First-principles data

At the PBE0 level, tetragonal O6Sr2TiZr (#123) shows a theoretical band gap of 3.99 eV.
According to WC, tetragonal dihafnium nitride (#136) (uniaxial strain ∥ [001]: +1%) has a theoretical band gap of 0.00 eV.
According to HSE06@PBE, orthorhombic F3ISn2 (#63) (uniaxial strain ∥ [100]: +0.5%) has a theoretical band gap of 3.00 eV.
At the GGA-PBE level, rhombohedral GaInO6Sc2 (#146) (-1.5% equibiaxial strain in (10-10)) shows a theoretical band gap of 3.20 eV.
At the mBJ level, tetragonal Pb2SeTe (#115) shows a theoretical band gap of 0.91 eV. In experiments on PbSe0.5Te0.5 (alloy, Fm-3m), the band gap is 0.3 eV (300 K, optical gap).
According to GGA-PBE, hexagonal FeSe (P63/mmc) has a theoretical band gap of 0.00 eV.
According to GGA-PBEsol, BaSrTi2O6 (Pm) (+2.4% biaxial strain in the (100) plane, other dimensions held) has a theoretical band gap of 1.91 eV. When BaSrTi2O6 (alloy, Pm-3m) is measured, the band gap is 3.46 eV (film, optical absorption edge).
According to GW (G₀W₀@PBE), NaI (Fm-3m) (at 3 GPa) has a theoretical band gap of 5.95 eV. In the lab, NaI (Fm-3m) at ambient pressure shows a band gap of 5.8 eV.
According to GGA-PBE, AuAg9In2 (Cmmm) (+0.8% uniaxial strain along [100]) has a theoretical band gap of 0.00 eV.
At the HSE06@PBE level, trigonal Al2GaN3 (#156) (+1.5% equibiaxial strain in (10-10)) shows a theoretical band gap of 4.04 eV. When Al2GaN3 (alloy, P63mc) is measured, the band gap is 4.87 eV (film, optical transmittance and reflectance).
At the HSE06@PBE level, a two-dimensional structure of tin monoxide (uniaxial strain of +3% parallel to the shortest primitive vector) shows a theoretical band gap of 3.89 eV.
According to LAK, CrTaN2 (P4/mmm) (on the lattice of TiTaN2) has a theoretical band gap of 0.00 eV.
According to GGA-PBE, BaTl2 (P63/mmc) (+1% biaxial strain in the (0001) plane) has a theoretical band gap of 0.00 eV.
At the GGA-PBEsol level, tetragonal AgIn2KSe4 (#82) (at 8 gigapascals) shows a theoretical band gap of 0.00 eV.
At the HSE06 level, tetragonal HfO8SiSnTi (#119) shows a theoretical band gap of 4.26 eV.
At the PBEsol0 level, monoclinic AlN5Sc4 (#12) shows a theoretical band gap of 1.88 eV.
At the GGA-PBE level, tetragonal Cu4GeO8Si (#82) shows a theoretical band gap of 0.00 eV.
According to PBE0, monoclinic O6Si2Sn (#5) (at 3 gigapascals) has a theoretical band gap of 5.88 eV.
At the GW (G₀W₀@PBE) level, BaSrHf2O6 (Cmmm) shows a theoretical band gap of 5.19 eV.
According to GGA-PBE, cubic Al4CdCuO8 (#216) (-1% equibiaxial strain in (001)) has a theoretical band gap of 0.00 eV.
At the LDA level, InScO3 (C2/m) (on the lattice of InGaO3) shows a theoretical band gap of 3.30 eV.
At the HSE06@PBE level, orthorhombic Ba2Cl2O (#65) shows a theoretical band gap of 4.57 eV.
At the PBE0 level, hexagonal sodium arsenide (#194) shows a theoretical band gap of 1.41 eV.
According to PBE+D3(BJ), hexagonal C2NbSb (#186) has a theoretical band gap of 0.00 eV.